crystal  space group  system  functional  calculated band gap including spin-orbit coupling [eV]  observed
strontium zinc oxide (SrZnO2)  No. 62  temperature: 300, carriers: electrons, doping: 19  r2SCAN's bands with HSE06's correction to the gap (with spin-orbit coupling)  3.89  SrZnO2 (Pnma): band gap 3.95 eV (nanostructure, optical absorption edge)
AlGeTe3  No. 162  temperature: 600, carriers: electrons, doping: 19  r2SCAN's bands with HSE06's correction to the gap (with spin-orbit coupling)  1.43  -
RuTeSe  P213  temperature: 600, carriers: holes, doping: 19  r2SCAN's bands with HSE06's correction to the gap (with spin-orbit coupling)  1.16  -
CeHf7O16  No. 1  -  HSE06  3.56  -
orthorhombic distrontium silicide  No. 62  temperature: 900, carriers: electrons, doping: 19  r2SCAN's bands with HSE06's correction to the gap (with spin-orbit coupling)  0.81  -
stannite-type Cu2CdSiTe4  -  temperature: 600, carriers: electrons, doping: 19  r2SCAN's bands with HSE06's correction to the gap (with spin-orbit coupling)  1.12  -
Sn2O3  R-3  temperature: 300, carriers: holes, doping: 19  r2SCAN's bands with HSE06's correction to the gap (with spin-orbit coupling)  3.21  -
InGeTe3  No. 162  temperature: 900, carriers: electrons, doping: 19  r2SCAN's bands with HSE06's correction to the gap (with spin-orbit coupling)  0.82  -
Sr2La2MgTi3O12  No. 1  -  HSE06  3.59  -
La2MgPtO6  P21/c  temperature: 900, carriers: electrons, doping: 19  r2SCAN's bands with HSE06's correction to the gap (with spin-orbit coupling)  3.87  -